Calculated properties

zinc indium gallium germanide (Zn2In2GaGe) (P1, no. 1) was studied in r²SCAN, where its volume per atom equals 19.9 Å^3/atom. Within r²SCAN, NbWFe2Co8 intermetallic (P-4m2, no. 115) (remark: doubtful) is found to have a volume per atom of 11.9 Å^3/atom. V2MoGe2 (P4/mbm) (+1% biaxial strain in the (110) plane) was studied in HSE, where its volume per atom equals 14.3 Å^3/atom. Ni2Co3Ru5 intermetallic (Amm2, no. 38) (Amm2 ordered phase, 40% dissimilar pairs) was studied in MACE-MPA-0 (machine-learned potential), where its volume per atom equals 12.6 Å^3/atom. VReFe4 intermetallic (F-43m, no. 216) (biaxial ε_∥ = +2%, (001) plane) was studied in vdW-DF2 (remark: doubtful), where its volume per atom equals 12.8 Å^3/atom. lanthanum iridium oxide (La4IrO7) (C2/m, no. 12) (-3% uniaxial deformation along [010]) was studied in r²SCAN, where its volume per atom equals 15.4 Å^3/atom. Within MACE-MPA-0 (machine-learned potential), Nb7Sn intermetallic (I4/mmm, no. 139) is found to have a volume per atom of 18.5 Å^3/atom. Within LDA, Ru (biaxial ε_∥ = +0.8%, (0001) plane) is found to have a volume per atom of 13.2 Å^3/atom. In the lab, unstrained Ru (P63/mmc) shows a volume of 13.55 Å³/atom (diffraction). BeS (P42/mnm) was studied in r²SCAN, where its volume per atom equals 15.1 Å^3/atom. Within GGA-PBEsol, Ti2TaMoC3 (P-1) (P-1 order with 80% unlike pairs) is found to have a volume per atom of 11.5 Å^3/atom. SrNbSe3 (Pm-3m) was studied in TM, where its volume per atom equals 25.9 Å^3/atom. Within HSE, Cs2NiRhS4 (P2/c) is found to have a volume per atom of 22.2 Å^3/atom. Within GGA-PBEsol, CdGeO3 (R-3c) (at 10 GPa) is found to have a volume per atom of 9.9 Å^3/atom. In the lab, CdGeO3 (C2/c) at ambient pressure shows a volume of 12.98 Å³/atom (diffraction). cobalt palladium silicide (CoPdSi4) (P4/mmm, no. 123) was studied in r²SCAN, where its volume per atom equals 14.0 Å^3/atom. Within HSE, sodium gallium chloride (Na4GaCl5) (C2/m, no. 12) is found to have a volume per atom of 23.8 Å^3/atom. Co2Al2Sn intermetallic (P-3m1, no. 164) was studied in r²SCAN, where its volume per atom equals 14.7 Å^3/atom.